r²SCAN predicts that V2CSb (R-3m) has a logarithmic volume derivative of the magnetic moment of 3.08 and a bulk modulus under hydrostatic loading of 148 GPa.
r²SCAN gives TiTa3Ru4 (No. 47) a logarithmic volume derivative of the magnetic moment of 5.51 and a bulk modulus under hydrostatic loading of 252 GPa.
r2SCAN+U gives Sr5Cr5O14 (No. 166) a logarithmic volume derivative of the magnetic moment of 0.18 and a bulk modulus under hydrostatic loading of 128 GPa.
r²SCAN gives MnGe (No. 12) a logarithmic volume derivative of the magnetic moment of 0.87 and a bulk modulus under hydrostatic loading of 70.0 GPa. As measured, MnGe (cubic B20, P213) has a bulk modulus of 106 GPa (powder, neutron diffraction under pressure).